Simulation summary

Q: What does r2SCAN give for ordered Ta0.75Nb0.25C in #25 (+0.5% uniaxial deformation along [001])?
A: The density of states within about 0.2 eV of the Fermi energy is 0.808 states/eV per atom.

Q: What does PBE give for A15 Ti3Ir in Pm-3n?
A: The density of states within about 0.2 eV of the Fermi energy is 1.403 states/eV per atom.

Task: estimate the LDA result for CaCu5-type Ni5Th ((0001) plane strained biaxially by -0.75%).
Answer: density of states within about 0.2 eV of the Fermi energy 1.175 states/eV per atom, spin polarization near EF -12.20 % and highest spin moment of any atom 0.150 Bohr magnetons

Task: estimate the r2SCAN+rVV10 result for MoHfCN in #160.
Answer: density of states within about 0.2 eV of the Fermi energy 0.372 states/eV per atom and mean Fermi velocity ⟨vF⟩ 5.403 10⁵ m/s

Q: What does r2SCAN give for NbVCN in #156 ((0001) plane strained biaxially by +3%)?
A: The density of states within about 0.2 eV of the Fermi energy is 0.601 states/eV per atom, the mean Fermi velocity ⟨vF⟩ is 3.408 10⁵ m/s, the strain energy is 35.66 meV/atom and the ⟨σ∥⟩ (tension positive) is 18.27 GPa.

Q: What does r2SCAN+rVV10 give for Fe2AsCl in #187?
A: The density of states within about 0.2 eV of the Fermi energy is 1.187 states/eV per atom, the mean Fermi velocity ⟨vF⟩ is 1.836 10⁵ m/s, the spin polarization near EF is -51.86 % and the highest spin moment of any atom is 2.751 Bohr magnetons.

Task: estimate the RPBE result for RuZrSr2O6 in #12.
Answer: density of states within about 0.2 eV of the Fermi energy 0.280 states/eV per atom, spin polarization near EF -99.56 % and highest spin moment of any atom 1.413 Bohr magnetons

Q: What does PBEsol give for ordered Hf2In0.5Al0.5C in #187?
A: The density of states within about 0.2 eV of the Fermi energy is 0.262 states/eV per atom.

Q: What does r2SCAN give for Zr2NbN3 in P-6?
A: The density of states within about 0.2 eV of the Fermi energy is 0.603 states/eV per atom.

Task: estimate the PBE result for Al3AgLa in #107 (at the lattice parameters of LaCuAl3).
Answer: density of states within about 0.2 eV of the Fermi energy 0.269 states/eV per atom

Task: estimate the LDA result for ScPtCu4 in F-43m (on the lattice of LuPtCu4).
Answer: density of states within about 0.2 eV of the Fermi energy 0.685 states/eV per atom

Q: What does LDA give for FeZr2 in #140 ([001]–[110] shear strain: +1.12%)?
A: The density of states within about 0.2 eV of the Fermi energy is 1.007 states/eV per atom, the strain energy is 0.192 meV/atom and the shear stress is 0.299 GPa.

Q: What does SCAN give for TiSi in Cmmm (+2% uniaxial strain along [001])?
A: The density of states within about 0.2 eV of the Fermi energy is 0.499 states/eV per atom and the mean Fermi velocity ⟨vF⟩ is 5.051 10⁵ m/s.

Task: estimate the PBEsol result for Cd2EuAs2 in #164 (at the lattice parameters of BaCd2As2) (remark: doubtful).
Answer: density of states within about 0.2 eV of the Fermi energy 0.313 states/eV per atom and spin polarization near EF 86.49 %

Q: What does r2SCAN give for ordered W0.5Mo0.5N in #26 ((100) plane strained biaxially by -1.5%)?
A: The density of states within about 0.2 eV of the Fermi energy is 0.336 states/eV per atom, the strain energy is 11.34 meV/atom and the ⟨σ∥⟩ (tension positive) is -12.21 GPa.

Task: estimate the PBEsol result for Al4CuAu in #97 (+1% uniaxial deformation along [001]).
Answer: density of states within about 0.2 eV of the Fermi energy 0.345 states/eV per atom, strain energy 0.766 meV/atom and longitudinal stress in uniaxial tension (+) or compression (−) 1.708 GPa

Experiment gives AlMn2B2 (Cmmm) an ordered moment of 0.71 μB (for Mn, 1.6 K, neutron powder diffraction).
Q: What does AM05 give for AlMn2B2 MAB phase?
A: The density of states within about 0.2 eV of the Fermi energy is 0.569 states/eV per atom, the spin polarization near EF is 18.57 % and the highest spin moment of any atom is 0.353 Bohr magnetons.

Q: What does PBE give for WTiHfN3 in #156?
A: The density of states within about 0.2 eV of the Fermi energy is 0.435 states/eV per atom.

Task: estimate the PBEsol result for La2FeAlO6 in P4/mmm.
Answer: density of states within about 0.2 eV of the Fermi energy 0.277 states/eV per atom and spin polarization near EF -55.26 %

Q: What does PBEsol give for RhCuAl2 in P4mm?
A: The density of states within about 0.2 eV of the Fermi energy is 0.425 states/eV per atom and the mean Fermi velocity ⟨vF⟩ is 4.845 10⁵ m/s.

Q: What does PW91 give for TlSr in #221 ((001) plane strained biaxially by +2.4%)?
A: The density of states within about 0.2 eV of the Fermi energy is 0.603 states/eV per atom, the mean Fermi velocity ⟨vF⟩ is 7.568 10⁵ m/s and the ⟨σ∥⟩ (tension positive) is 1.014 GPa.

Task: estimate the PBE+rVV10L result for CoSe in P63/mmc (+1% uniaxial strain along [0001]).
Answer: density of states within about 0.2 eV of the Fermi energy 0.927 states/eV per atom

Q: What does PBE+D3(BJ) give for CsCl-type AuLi ([001]–[110] shear strain: +1.5%)?
A: The density of states within about 0.2 eV of the Fermi energy is 0.265 states/eV per atom, the strain energy is 0.564 meV/atom and the shear stress is 0.818 GPa.

Task: estimate the PBE result for TiCoNiSi6 in P3m1 (-2% uniaxial strain along [1-100]) (remark: doubtful: the average over energy may be far from the value at the Fermi level itself, and can even change the other way).
Answer: density of states within about 0.2 eV of the Fermi energy 0.247 states/eV per atom